Calculated properties

SnGeSiN₄ (Pm, #6), strained +1.8% in shear between [010] and [001] by HSE06@PBE -> calculated electronic band gap 2.82 eV
ordered ZnSe₀.₅S₀.₅ (P3m1, #156), ε_[112̄0] = -2%, uniaxial by HSE06 hybrid DFT -> calculated electronic band gap 2.62 eV
ordered Mg₀.₂₅Zn₀.₇₅O (P3m1, #156) by GW (G0W0@PBEsol) -> calculated electronic band gap 2.54 eV; vs measured: Mg0.25Zn0.75O (alloy, wurtzite, P63mc): band gap 3.8 eV (film, 300 K, optical absorption)
ZrCo₆Ge₃Si₃ (P6̄m2, #187) by GGA-PBEsol -> calculated electronic band gap 0.00 eV
Ga₃AlSbPAs₂ (Pm, #6) by PBE0@PBE -> calculated electronic band gap 1.81 eV
InGaO₃ (Cm, #8), ε_[001] = +1.6%, uniaxial by HSE06@PBE -> calculated electronic band gap 2.66 eV; vs measured: unstrained InGaO3 (β-Ga2O3 type, C2/m): band gap 3.3 eV (approximate)
CdSnO3 (R32) by r2SCAN meta-GGA -> calculated electronic band gap 0.86 eV; vs measured: CdSnO3 (Pnma): band gap 3.0 eV (powder)
4H-SiC (P63mc), +1% uniaxial strain along [0001] by GW (G0W0@PBE) -> calculated electronic band gap 2.99 eV; vs measured: unstrained SiC (4H polytype, P63mc): band gap 3.26 eV
Cu₂C (Pnnm, #58) by GGA-PBEsol -> calculated electronic band gap 0.00 eV
Sb2Se3, sheet by PBE+SOC -> calculated electronic band gap 0.49 eV
Sn₅SbAs₆ (Cm, #8), (100)-plane biaxial strain: +0.5% by PBE+D3(BJ) -> calculated electronic band gap 0.00 eV
ScInAl₂O₆ (R3, #146), +2% (112̄0) biaxial strain, out-of-plane dimension fixed by RPBE -> calculated electronic band gap 2.99 eV